Simulation summary

- Mg3Zn5O8 (magnesium zinc oxide) (P3m1, trigonal), ordered P3m1 structure with 12% unlike-atom pairs: SevenNet-l3i5 (machine-learned potential) mean atomic volume 12.3 Å3/atom
- NaNO3 (R3m, rhombohedral): GGA-PBE mean atomic volume 12.9 Å3/atom [experiment: NaNO3 (R-3c): volume = 12.50 Å³/atom (diffraction)]
- cubic perovskite PbSnO3 (Pm-3m): MACE-MPA-0 (machine-learned potential) mean atomic volume 14.0 Å3/atom [experiment: PbSnO3 (Fd-3m): volume = 15.39 Å³/atom (diffraction)]
- WMoO6 (tungsten molybdenum oxide) (P4/nmm, tetragonal), under 2.5 GPa pressure: PET-MAD-S 1.6 (machine-learned potential) mean atomic volume 13.8 Å3/atom
- Co-Pt-Ag-Cd compound CoPt3AgCd3 (P4mm, tetragonal): PET-OMat-S (machine-learned potential) mean atomic volume 17.1 Å3/atom
- SnGeS2 (R-3m, rhombohedral): SevenNet-l3i5 (machine-learned potential) mean atomic volume 22.7 Å3/atom
- BaLaGaO4 (barium lanthanum gallium oxide) (I4mm, tetragonal), +1.5% [001] uniaxial strain: GGA-PBE mean atomic volume 14.7 Å3/atom [experiment: unstrained BaLaGaO4 (P212121): volume = 15.42 Å³/atom (diffraction)]
- V4TaC5 (vanadium tantalum carbide) (I4/mmm, tetragonal): LDA mean atomic volume 9.2 Å3/atom
- wurtzite CdS (P63mc): LDA mean atomic volume 23.7 Å3/atom [experiment: volume = 25.12 Å³/atom (diffraction)]
- VMoN2 (vanadium molybdenum nitride) (P-6m2, hexagonal), ε_biax = -1% in the (0001) plane: LDA mean atomic volume 8.9 Å3/atom
- dhcp Pd, ε_biax = +1% in the (0001) plane: PET-OMat-S (machine-learned potential) mean atomic volume 15.5 Å3/atom [experiment: unstrained Pd (Fm-3m): volume = 14.71 Å³/atom (diffraction)]
- Au3Cl2Br (I4/mmm, tetragonal): GGA-PBEsol mean atomic volume 21.3 Å3/atom
- CaSO4 (F-43m, cubic), -1% [111] uniaxial strain: PBEsol+D3(BJ) mean atomic volume 25.1 Å3/atom [experiment: unstrained CaSO4 (Cmcm): volume = 12.73 Å³/atom (diffraction)]
- Cu4In3AlO8 (P2/m): GGA-PBEsol mean atomic volume 12.7 Å3/atom
- WMoTe4 (tungsten molybdenum telluride) (C2/m, monoclinic), +1.5% [010] uniaxial strain: rev-vdW-DF2 mean atomic volume 25.6 Å3/atom
- Ni-Al compound Ni2Al (P-3m1, trigonal): GGA-PBEsol mean atomic volume 11.2 Å3/atom
- A15 AuTa3 (Pm-3n, cubic): GGA-PBE mean atomic volume 18.0 Å3/atom [experiment: volume = 17.78 Å³/atom (diffraction)]
- In2SSe2 (P-3m1, trigonal): PET-OMat-S+D3(BJ) (machine-learned potential) mean atomic volume 24.4 Å3/atom
- MgSe2O5 (C2/c, monoclinic), -1.2% [001] uniaxial strain: GGA-PBEsol mean atomic volume 13.1 Å3/atom
- Ta-W compound TaW6 (Fmmm, orthorhombic), ε_biax = +1% in the (010) plane: GGA-PBE mean atomic volume 16.5 Å3/atom
- SiCO4 (Cmmm, orthorhombic): LDA mean atomic volume 7.0 Å3/atom
- Hf4CN2 (Cmme, orthorhombic): PW91 mean atomic volume 13.8 Å3/atom
- CoNiGeSi (P21/m), +2% biaxial strain in the (010) plane: revPBE mean atomic volume 13.1 Å3/atom
- Li2ClBr (P3m1), +2% biaxial strain in the (0001) plane: GGA-PBEsol mean atomic volume 22.6 Å3/atom